First-principles data

Crystal, Symmetry, measured, Functional, Result
SrAg2Br4, I4/mmm, -, r2SCAN, theoretical E_gap 1.51 eV
CaAlAs, I4/mmm, -, PBEsol, V/N 20.9 Å³ per atom
cesium platinide (Cs2Pt), P-3m1, -, HSE06+D3, theoretical minimum vertical gap between the valence and conduction bands 2.23 eV; D_calc 6.33 g/cm3; energy above the convex hull of competing phases 148 meV atom⁻¹
LuOI, P4/nmm, -, r²SCAN+rVV10, net magnetic moment μ 0.00 Bohr magnetons per atom
thorium nitride fluoride (ThNF), R-3m, -, r2SCAN, heat of formation -3.13 eV per atom
stannous chloride (SnCl2), Fm-3m, "SnCl2 (Pnma): density 3.9 g/cm³ (298 K), cohesive energy 870.6 kJ/mol (enthalpy of atomisation at 298.15 K)", r²SCAN+rVV10, D_calc 3.89 g/cm3; cohesive energy 3.18 eV per atom
ordered K0.75Na0.25Cl, Pm-3m, -, r2SCAN, theoretical minimum vertical gap between the valence and conduction bands 5.55 eV
NbN, Fm-3m, volume 10.57 Å³/atom (diffraction), r²SCAN+rVV10, V/N 10.7 Å³ per atom
Ca3PN, Pnma, -, HSE06, theoretical E_gap 2.10 eV
PdTe, R3m, "PdTe (NiAs-type hexagonal, P63/mmc): resistivity 61.7 μΩ cm (single crystal, 300 K, four-probe resistivity)", r2SCAN, electron-phonon resistivity at 300 K 33.2 micro-ohm cm
Li2IrGa, F-43m, -, r2SCAN, electron-phonon resistivity at 300 K 7.0 micro-ohm cm
Li2MoF5, C2/m, -, r2SCAN, heat of formation -2.84 eV per atom